Calculated properties

HSE06 gives Co3 Nb1 [P6_3mc] a spin moment per Nb atom of 0.44 Bohr magnetons and a spin moment per Co atom of 2.14 Bohr magnetons.

BLYP gives TiP-type molybdenum monocarbide a bulk modulus B of 300 GPa.

r2SCAN+rVV10 predicts that bismuth niobate [Pnna] has a V/N of 14 A^3/atom. When it is measured, the volume is 13.83 Å³/atom (diffraction).

r2SCAN+D4 gives Ag4V2O7 [Pbca] an E_f of -1.5 eV atom⁻¹.

PBE0 predicts that La1 Ni1 [Cmcm] has a lattice parameter a of 3.796 Å, a b-axis lattice constant of 11.016 Å and a cell parameter along the c axis of 4.391 Å. As measured, it has a = 3.907, b = 10.81, c = 4.396 Å (on the paper's own axes).

B3LYP gives Heusler Ru2TiSn [Fm-3m] a computed band-gap energy of 1.0 eV.

PBEsol predicts that Eu1 Ge3 Ir1 [I4mm] has a spin moment per Eu atom of 6.67 Bohr magnetons.

r²SCAN gives Ca1 N2 Zn2 [P-3m1] a computed smallest direct gap of 1.14 eV. When it is measured, the band gap is 1.8 eV (trigonal P-3m1, powder, 300 K, diffuse reflectance).

HSEsol gives orthorhombic ZnSb [Pbca] a computed band-gap energy of 0.6 eV. As measured, ZnSb (Pbca) has a band gap of 0.56 eV (298 K, from conductivity slope or optical absorption edge, not stated which).

AM05 gives hcp cadmium a bulk modulus B of 54 GPa. Measurements on Cd (P63/mmc) find a bulk modulus of 46.7 GPa (298 K, isothermal).

HSE06+D3 gives Sr2Nb2O7 [Cmc21] a static k value of 42. When Sr2Nb2O7 (Cmc21) is measured, the static permittivity is 48 (at 10 kHz).

r2SCAN+D4 predicts that Ga1 S9 Sb1 Tb4 [Aea2] has a lattice parameter a of 13.491 Å, a b-axis lattice constant of 13.834 Å and a cell parameter along the c axis of 14.068 Å. Experiment gives it a = 13.53, b = 13.85, c = 14.05 Å (293 K, diffraction, on the paper's own axes).